{"formula": "disilicon dinitride oxide (Si₂ON₂)", "sg": "No. 36", "xc": "rev-vdW-DF2", "a [Å]": 8.929, "b [Å]": 5.506, "c-axis length [Å]": 4.873, "observed": "a = 8.871, b = 5.491, c = 4.85 Å (diffraction, on the paper's own axes)"}
{"formula": "AgTi₂", "sg": "No. 139", "xc": "AM05", "ΔE_f [eV atom⁻¹]": -0.07, "observed": "formation enthalpy -0.02384 eV/atom (powder, direct synthesis calorimetry)"}
{"formula": "cobalt gallate (CoGa₂O₄)", "sg": "No. 74", "xc": "optB86b-vdW", "a [Å]": 5.728, "b [Å]": 5.980, "c-axis length [Å]": 8.462}
{"formula": "delafossite cuprous chromite", "xc": "rev-vdW-DF2, Reuss's bound, as under hydrostatic pressure", "bulk modulus B_0 [GPa]": 133, "observed": "bulk modulus 156 GPa (3-layer polytype, powder, synchrotron XRD in diamond anvil cell)"}
{"formula": "Pd₃Si", "sg": "No. 62", "xc": "PBE0", "ΔE_f [eV atom⁻¹]": -0.77, "observed": "formation enthalpy -252.3 kJ/mol, or -0.65373 eV/atom"}
{"formula": "zinc silicate (Zn₂SiO₄)", "sg": "No. 148", "xc": "r2SCAN", "average volume per atom [Å^3/atom]": 12.4, "observed": "volume 12.42 Å³/atom (diffraction)"}
{"formula": "sulvanite-type copper niobium selenide", "xc": "rVV10", "a [Å]": 5.704, "observed": "a = 5.655 Å (powder XRD)"}
{"formula": "potassium triborate (KB₃O₅)", "sg": "No. 14", "xc": "LAK", "computed energy gap [eV]": 5.59}
{"formula": "Bi₂Cl₃Cs₃I₆", "sg": "No. 164", "case": "geometry: r2SCAN-rVV10", "xc": "B3LYP", "remark": "it relaxed far from the starting structure", "computed energy gap [eV]": 3.04, "observed": "optical gap 2.07 eV"}
{"formula": "scheelite-type lead molybdate", "xc": "BEEF-vdW", "ΔE_f [eV atom⁻¹]": -1.88, "observed": "formation enthalpy -1051.9 kJ/mol, or -1.817 eV/atom (wulfenite, 298.15 K)"}
{"formula": "Nd3Te4", "sg": "I-43d", "xc": "r2SCAN", "ΔE_f [eV atom⁻¹]": -1.68}
{"formula": "zircon-type ytterbium phosphate", "xc": "PBE+D3", "remark": "without LO-TO splitting", "highest-frequency Γ mode without LO–TO splitting [1/cm]": 1019, "observed": "highest zone-centre phonon 1065 cm⁻¹ (295 K, micro-Raman)"}
{"formula": "H3PO4", "sg": "P21/c", "xc": "revPBE+D3", "a [Å]": 5.785, "b [Å]": 4.807, "c-axis length [Å]": 11.672, "interaxial angle β [degrees]": 95.71}
{"formula": "CaTi2O4-type magnesium chromite", "xc": "B3LYP", "computed energy gap [eV]": 4.11, "observed": "MgCr2O4 (Fd-3m): band gap 2.98 eV (nanostructure)"}
{"formula": "Ti2SnC MAX phase", "sg": "P63/mmc", "xc": "PET-OMat, Reuss's bound at 300 K, on a structure that the potential relaxed and DFT didn't", "bulk modulus B_0 [GPa]": 123, "observed": "bulk modulus 152 GPa (211 MAX phase, hexagonal, powder, 300 K, high-pressure synchrotron XRD in DAC)"}
{"formula": "TlTaS3", "sg": "Pnma", "xc": "r2SCANh", "average volume per atom [Å^3/atom]": 23.8, "observed": "volume 22.97 Å³/atom (diffraction)"}
{"formula": "A15 trichromium silicide", "xc": "r2SCAN+rVV10", "elastic stiffness constant C33 [GPa]": 410, "elastic stiffness constant C44 [GPa]": 154, "elastic stiffness constant C66 [GPa]": 154, "observed": "C44 129 GPa"}
{"formula": "chromium aluminum carbide MAX phase", "sg": "No. 194", "xc": "r2SCAN0", "spin moment at the Cr site [Bohr magnetons]": 2.74, "spin moment at the C site [Bohr magnetons]": 0.55}
{"formula": "rock-salt RbI", "sg": "Fm-3m", "case": "on the r2SCAN+rVV10 structure", "xc": "r2SCAN with spin-orbit coupling, by independent particles and with the shift to HSE06's gap, at 589 nm", "optical refractive index": 1.74, "linear birefringence": 0.000, "observed": "refractive index 1.647 (single crystal, at 589 nm, 298 K)"}
{"formula": "Rh₃Ti", "sg": "No. 221", "xc": "BLYP", "average volume per atom [Å^3/atom]": 14.9, "observed": "volume 13.96 Å³/atom (diffraction)"}
{"formula": "titanium dibromide (TiBr₂)", "sg": "No. 164", "xc": "B3LYP", "remark": "it relaxed far from the starting structure", "average volume per atom [Å^3/atom]": 47.9}
{"formula": "GdS₃Sc", "sg": "No. 62", "xc": "B3LYP", "computed energy gap [eV]": 3.28, "observed": "band gap 2.1 eV (optical band gap)"}
{"formula": "MoO₇SeZn₂", "sg": "No. 4", "case": "at the r2SCAN geometry", "xc": "r2SCAN0", "computed E_g (direct) [eV]": 6.33}
{"formula": "indium(III) chloride (InCl₃)", "sg": "No. 12", "xc": "revPBE", "remark": "it relaxed far from the starting structure", "ΔE_f [eV atom⁻¹]": -1.09, "observed": "formation enthalpy -128.4 kcal/mol (298 K)"}